Calculated properties

crystal; space group; case; functional; remark; result; experiment
D022 Pd3Tl; -; -; r2SCAN; -; "density 13.16 g/cm³; energy above competing phases 6 meV/atom; cohesive energy 3.84 eV/atom; states at Fermi level 0.33 per eV per atom"; -
Ni18AlO38; R-3; -; r2SCAN; -; bulk modulus 69 GPa; -
Hg4Po3Te; Pm; -; r²SCAN+rVV10; -; formation energy 0.00 eV per atom; -
BeAl2TiO6; Pnma; -; r²SCAN+U; -; volume 8.8 Å³ per atom; -
ScF3; P6322; -; r2SCAN; -; "density 3.11 g/cm³; energy above competing phases 18 meV/atom; cohesive energy 5.90 eV/atom"; ScF3 (Pm-3m): density 2.53 g/cm³ (293 K), cohesive energy 5.86 eV per atom (heats of formation)
Ga2Mn2O5; P6_3/mmc; -; r²SCAN+U; -; "largest atomic moment 3.95 μB; magnetisation 0.00 T; lead of parallel spins over the best other order -140.2 meV per magnetic atom"; -
Au2BaNbS4; P-1; -; r2SCAN; -; magnetic moment 0.00 μB per atom; -
Se4WZr; P6_3/mmc; -; r²SCAN+rVV10; -; "density 6.58 g/cm³; energy above competing phases 155 meV/atom; cohesive energy 5.13 eV/atom; states at Fermi level 0.14 per eV per atom"; -
AsMnNb; Pnma; double counting: fixed, bands: pbesol, kelvin: 600; PBEsol+DMFT at 600 K with a fixed double counting, paramagnetic; -; "paramagnet's gap by DMFT 0.0 eV; lasting local moment by DMFT 2.12 μB; instantaneous local moment by DMFT 2.73 μB"; -
O6RhRu2; P4_2/mnm; -; r2SCAN; -; formation energy -1.14 eV per atom; -
As5InPt3; R3m; -; r²SCAN+rVV10; -; magnetic moment 0.00 μB per atom; -
I2MoO2; C2/c; (100) surface; r²SCAN+D4; -; work function 5.33 eV; -
GeIr2Pd; Pmc2_1; -; r2SCAN; -; "density 15.82 g/cm³; energy above competing phases 68 meV/atom; cohesive energy 5.77 eV/atom; states at Fermi level 0.59 per eV per atom"; -
Bi2NiO5; Pbam; -; r²SCAN+U+rVV10; -; "density 8.70 g/cm³; energy above competing phases 112 meV/atom"; -
Mg3O5Ru; Cmme; -; r2SCAN; -; calculated least direct gap 0.63 eV; -
CuF4Sc2Te2; C2/m; -; r²SCAN+rVV10; -; "density 4.47 g/cm³; energy above competing phases 38 meV/atom; cohesive energy 5.13 eV/atom; states at Fermi level 0.20 per eV per atom"; -
MnO4Y; I4_1/amd; -; HSE06; -; calculated least direct gap 3.27 eV; -
AuMgTi2; F-43m; -; r2SCAN; -; volume 17.3 Å³ per atom; -
Li2MgHfO4; I-4m2; -; r2SCAN; -; formation energy -2.98 eV per atom; -
BaCr2S5Sn; P-1; -; r2SCAN; the magnetic order is undecided; magnetic moment 0.67 μB per atom; -
GeWO5; P-1; -; r²SCAN+rVV10; -; volume 10.6 Å³ per atom; -
chromium dioxide; Pmmn; -; r²SCAN+rVV10 fit to orders; -; "magnon bandwidth by the fit to orders 794 meV; Curie-Weiss temperature by the fit to orders 1590 K; mean-field ordering temperature by the fit to orders 1590 K"; -
BMnNb; P-62m; -; r2SCAN; -; formation energy -0.50 eV per atom; -
GeO2Zn; P1; -; r2SCAN; -; magnetic moment 0.00 μB per atom; -
Ir3O8Ti; P2; -; PBEsol; -; "shear modulus 78.9 GPa; Young's modulus 215 GPa"; -
Ge2La2Pt; Cmcm; -; r2SCAN; -; volume 24.9 Å³ per atom; -
sodium tetratungstate; P-1; -; r2SCAN; -; volume 13.5 Å³ per atom; -
Ag5CsTe3; P4_2/mnm; -; HSEsol; -; calculated band gap 0.53 eV; -
Y9C; C2221; -; r2SCAN; -; formation energy -0.10 eV per atom; -
La2HfO4; Pbam; -; r²SCAN+rVV10; -; "density 8.33 g/cm³; energy above competing phases 105 meV/atom; cohesive energy 7.22 eV/atom; states at Fermi level 0.03 per eV per atom"; -
vasilite (Pd16S7); -; treated as non-magnetic; r²SCAN+rVV10; -; volume 15.6 Å³ per atom; Pd16S7 (I-43m): volume 15.48 Å³/atom (diffraction)
AsB4C4Fe2PSr3; Aea2; -; r2SCAN; -; magnetic moment 0.00 μB per atom; -